DFT results

According to r²SCAN, monoclinic InLuN4Sc2 (P2/m, no. 10) has an atomic volume of 12.3 A^3/atom.
According to HSE06+D3, triclinic C3H7PO2 (P-1, no. 2) (under 3 GPa) has an atomic volume of 8.6 A^3/atom.
According to rigid-ion Morse (force field), orthorhombic Ba3O7Sn2 (Cmmm, no. 65) (biaxially strained by -1.6% in the (100) plane) (remark: doubtful: it relaxed to a cell whose proportions differ from the given one's by over 8%) has an atomic volume of 14.7 A^3/atom.
According to GGA-PBEsol, Ti4Ru3Cu (Pmmm) has an atomic volume of 14.1 A^3/atom.
At the EAM (force field) level, WMo2Ni2 (I4mm) (-1.6% uniaxial strain along [001]) (remark: doubtful: it relaxed to a cell whose proportions differ from the given one's by over 8%) shows an atomic volume of 14.1 A^3/atom.
At the GGA-PBEsol level, orthorhombic BiLa2Te2Y (Imm2, no. 44) (uniaxial strain ε = -2.4% along [001]) shows an atomic volume of 31.8 A^3/atom.
At the SCAN+rVV10 level, cubic H6NaRuSc (F-43m, no. 216) shows an atomic volume of 8.3 A^3/atom.
At the SG4 level, Ti3Fe2Pd (P4/mmm) (+3% biaxial strain in the (001) plane) shows an atomic volume of 13.7 A^3/atom.
At the GGA-PBEsol level, tetragonal AlCr2 (I4/mcm, no. 140) shows an atomic volume of 12.9 A^3/atom.
According to r2SCAN+D3(BJ), rhombohedral BiGeSe3 (R-3, no. 148) has an atomic volume of 27.8 A^3/atom.
At the r²SCAN level, tetragonal CaN2Ti (I4_1/amd, no. 141) shows an atomic volume of 11.7 A^3/atom. In experiments on CaN2Ti (Pmmn), the volume is 13.41 Å³/atom (293 K, diffraction).
According to r²SCAN, NbW4Mo5 (P4/mmm) (+1% uniaxial strain along [001]) has an atomic volume of 16.1 A^3/atom.
At the GGA-PBEsol level, Ca8Ir (Fm-3m) shows an atomic volume of 37.3 A^3/atom.
According to r²SCAN, monoclinic Hg3S2Te3Zn2 (Cm, no. 8) has an atomic volume of 28.5 A^3/atom.
At the PET-MAD-S 1.6 (machine-learned potential) level, Sn2Te2Se (Cmc21) (-0.75% uniaxial strain along [100]) shows an atomic volume of 30.7 A^3/atom.
According to GGA-PBEsol, cubic Pt4RuTa (F-43m, no. 216) has an atomic volume of 15.8 A^3/atom.
According to GGA-PBEsol, cubic K3O4Sb (P-43n, no. 218) has an atomic volume of 20.3 A^3/atom.
At the N12 level, tetragonal CaPt3Zr2 (P4/mmm, no. 123) shows an atomic volume of 19.7 A^3/atom.
At the rev-vdW-DF2 level, tetragonal GeMgO3 (P4mm, no. 99) shows an atomic volume of 11.4 A^3/atom. In experiments on GeMgO3 (C2/c), the volume is 10.88 Å³/atom (293 K, diffraction).
At the r2SCAN-L level, trigonal Li2SSnTe2 (P3m1, no. 156) shows an atomic volume of 23.9 A^3/atom.
At the LDA level, hexagonal MoNi7 (P-6m2, no. 187) shows an atomic volume of 10.6 A^3/atom.
At the rMS-RPBEl level, ThSi2-type BaGe2 shows an atomic volume of 28.9 A^3/atom. When it is measured, the volume is 27.76 Å³/atom (diffraction).
According to HSE, zinc-blende InN has an atomic volume of 15.5 A^3/atom. Experiment gives InN (P63mc) a volume of 15.39 Å³/atom (diffraction).
At the MACE-MPA-0 (machine-learned potential) level, orthorhombic Ni4O9P2 (Pnma, no. 62) shows an atomic volume of 11.8 A^3/atom.
At the GGA-PBEsol level, Sn3Zn3Se5Te (P4mm) shows an atomic volume of 23.4 A^3/atom.
At the SevenNet-l3i5 (machine-learned potential) level, monoclinic C2GeSiSn4 (Pm, no. 6) (uniaxial strain ε = +1.5% along [100]) shows an atomic volume of 24.3 A^3/atom.
At the MACE-MPA-0 (machine-learned potential) level, Ga2GeTe (Pmn21) shows an atomic volume of 27.3 A^3/atom.
According to GFN1-xTB (tight binding), Ga2Al2BAs5 (R3m) (-3.6% uniaxial strain along [0001]) has an atomic volume of 20.5 A^3/atom.
At the PET-OMat-S (machine-learned potential) level, monoclinic CaCu4MgP4Sr2 (C2/m, no. 12) shows an atomic volume of 18.9 A^3/atom.
According to GGA-PBEsol, RuIr2Si2 (P-3m1) has an atomic volume of 13.9 A^3/atom.
According to HSE06+D3(BJ), monoclinic Nb2ReS6 (Cm, no. 8) has an atomic volume of 17.1 A^3/atom.
According to MACE-MPA-0 (machine-learned potential), orthorhombic Fe3Mn (Pmma, no. 51) has an atomic volume of 11.4 A^3/atom.